Lattice constant c: theory against experiment

Rb2HgO2 (I4/mmm)
- calculated, DFT-HSE06: 14.29 Å
- calculated, DFT-PBEsol: 14.2 Å
- calculated, DFT-r2SCAN: 14.25 Å
- measured: 14.19 Å (powder, diffraction)
- measured: 14.239 Å (diffraction)

calcite-type AlBO3
- calculated, DFT-PBEsol: 13.72 Å
- calculated, DFT-r2SCAN: 13.73 Å
- calculated, DFT-HSE06: 13.75 Å
- calculated, DFT-PBE: 13.92 Å
- measured: 13.745 Å (diffraction)

Be3Ti (R-3m)
- calculated, DFT-PBEsol: 21.1 Å
- measured: 21.32 Å (NbBe3 type)

CaAgF4 (I4/mcm)
- calculated, DFT-r2SCAN: 10.87 Å
- measured: 10.86 Å (KBrF4 type)